Simulation summary

compound & symmetry & system & functional & bulk modulus B$_0$ [GPa] & lab value \\
\hline
Al$_3$Li & I4/mmm & - & MACE-MPA-0 (machine-learned potential) & 61 & - \\
rock-salt YSb & - & - & AM05 & 68 & bulk modulus = 58 GPa (synchrotron powder X-ray diffraction under pressure) \\
Al$_3$P$_2$Sb & P3m1 & - & MACE-MPA-0 (machine-learned potential) & 78 & - \\
InGa3S4 & P3m1 & - & SevenNet-l3i5+D3(BJ) (machine-learned potential) & 33 & - \\
ordered Ga$_{0.5}$Al$_{0.5}$P & R3m & - & GFN1-xTB (tight binding) & 69 & - \\
CsTlTiBr6 & P3m1 & - & PBEsol & 10 & - \\
FeSi & P2$_1$3 & on the lattice of OsSi & PET-OMat-S (machine-learned potential) & 24 & unstrained FeSi (B20, P213): bulk modulus = 172 GPa (powder, X-ray diffraction in multianvil apparatus) \\
CsF & F$\bar{4}$3m & - & LDA & 22 & CsF (Fm-3m): bulk modulus = 25 GPa \\